With r2SCAN, quasi-harmonic to first order, we obtain for Cs4MgBi2 [#14] a r²SCAN orientation-averaged coefficient of linear thermal expansion at 300 K of 33.3 10⁻⁶/K, a mode-averaged Grüneisen parameter at 300 K calculated with the r²SCAN functional of 1.25 and an isochoric temperature derivative of pressure at 300 K from r2SCAN of 0.94 MPa/K. With r2SCAN, we obtain for Tb2ScNi6Al9 [P6/mmm] a line resistivity at 8 nm linewidth and 300 K (square cross-section, r2SCAN) of 20.6 μΩ-cm. With r2SCAN, we obtain for Tm7S9 [R-3] a B_0 of 71 GPa. Calculations on Pt2TiO6 [Pbcn] with r2SCAN+U yield a BTE-calculated LTC along the a axis at 300 K using r2SCAN+U of 27.94 W m⁻¹ K⁻¹, a r2SCAN+U phonon thermal conductivity in the b direction at 300 K from the Boltzmann transport equation of 20.14 W m⁻¹ K⁻¹, a phonon thermal conductivity in the c direction at 300 K from the BTE with r2SCAN+U force constants of 32.09 W m⁻¹ K⁻¹, a phonon thermal conductivity κ_ph in the direction where it is highest, from the Boltzmann equation with r2SCAN+U at 300 K of 32.09 W m⁻¹ K⁻¹, a MFP above which phonons contribute half of κ_L at 300 K from the Boltzmann transport equation with r²SCAN+U of 139.0 nm and an average lattice thermal conductivity of the isotopically pure crystal at 300 K (BTE, r2SCAN+U) of 26.96 W m⁻¹ K⁻¹. Calculations on NiCo2P2O8 [P21/c] (temperature: 300) with Boltzmann equation in PET-OMat, on a structure that the potential relaxed and DFT didn't yield a relative coherence contribution to the lattice thermal conductivity at 300 K (BTE, machine-learned potential) of 9.01 %, a MLIP-BTE ratio of four-phonon to total scattering for heat-conducting modes at T = 300 K of 7.0 %, a cutoff MFP giving half of the total lattice thermal conductivity at 300 K by the BTE with a machine-learned force field of 21.5 nm, a 300 K lattice thermal conductivity (LTC) along a from the Peierls–Boltzmann equation using a machine-learned potential of 3.55 W m⁻¹ K⁻¹, a b-axis lattice thermal conductivity at 300 K (machine-learned interatomic potential, phonon BTE) of 5.11 W m⁻¹ K⁻¹ and a lattice thermal conductivity along the c axis at 300 K (BTE, MLIP) of 3.66 W m⁻¹ K⁻¹. With r2SCAN+rVV10, we obtain for BiAl2Sn3P2S12Br [#1] a magnetic moment of 0.00 Bohr magnetons per atom. Calculations on the K2ZnV2O7 (102) surface [#113] with r2SCAN+U yield a surface energy per unit area of 0.41 J m-2. Calculations on Zn3BeS4 [#186] with r2SCAN yield a magnetic moment of 0.00 Bohr magnetons per atom. With r2SCAN+rVV10, we obtain for Rb2ThSe3 [#12] an average volume per atom of 34.3 Å³ per atom. Calculations on Hf3VB8 [#191] with LDA yield a ΔH_f of -1.00 eV/atom. With HSE06, we obtain for Tm5Lu3O12 [#148] (remark: 4f levels left out) a calculated minimum direct band gap of 5.52 eV. With r2SCAN, we obtain for Heusler CuAuZn2 [Fm-3m] a square root of the Fermi-surface average of v_F² of 14.31 10⁵ m/s, an ω_p (E ∥ a) of 9.37 eV, a b-axis plasma energy ħω_p of 9.37 eV and a c-axis plasma frequency of 9.37 eV. With r2SCAN, we obtain for the Co2NiB (021) surface [#62] an electron work function of 4.77 eV. With HSE06, we obtain for SiTe2 (silicon ditelluride) [#43] a calculated minimum direct band gap of 1.95 eV. Calculations on Zr(CN2)2 [Pbcn] with r2SCAN yield an optical dielectric constant calculated with r2SCAN of 4.76. With r2SCAN+rVV10, we obtain for Ge2As2Te5 [Cm] a ΔH_f of -0.01 eV/atom. Calculations on a (311) slab of NF3 (nitrogen(III) fluoride) [#203] with r2SCAN+rVV10 yield a surface energy per unit area of 0.03 J m-2. With Boltzmann equation in r2SCAN+rVV10, with Be's mass set to 65.4, we obtain for ZnBeSe2 [I-42d] (temperature: 300, mass of: Be, mass: 65.4) a relative coherence contribution to the lattice thermal conductivity at 300 K (BTE, r2SCAN, one element's mass changed) of 1.32 %, a Γ_4ph/Γ_total of heat-carrying phonons at 300 K (r2SCAN, BTE, mass of one element changed) of 10.2 %, a phonon mean free path at 50% cumulative lattice thermal conductivity at 300 K (BTE, r2SCAN, one element's mass changed) of 127.0 nm, a κ_L along a at 300 K (BTE, r2SCAN, one element's mass modified) of 19.36 W m⁻¹ K⁻¹, a κ_l,b (300 K, BTE, r2SCAN, mass substitution on one element) of 19.36 W m⁻¹ K⁻¹ and a lattice thermal conductivity along the c axis at 300 K (BTE, r2SCAN, one element's mass modified) of 17.96 W m⁻¹ K⁻¹. With r2SCAN, we obtain for the TaV3B6 (113) surface [#38] a surface energy per unit area of 2.71 J m-2. With r2SCAN, we obtain for MnNiAl2 [#139] a magnetic moment of 0.00 Bohr magnetons per atom. Experiment gives Ni0.5Mn0.5Al (alloy, Pm-3m) a saturation moment per atom of 0.385 μB (4 K, vibrating sample magnetometry). With r2SCAN, we obtain for NbC7 [#215] an average volume per atom of 7.9 Å³ per atom. Calculations on NaAu3Ga4S8 [#3] with r2SCANh yield an average volume per atom of 22.4 Å³ per atom. With r2SCANh, we obtain for PbZrO3 (PZO) [#148] an ε_s of 14.7. Experiment gives PbZrO3 (Pbam) a static permittivity of 200. Calculations on LiBaGa3N4 [#10] with HSE06 yield a calculated minimum direct band gap of 2.38 eV.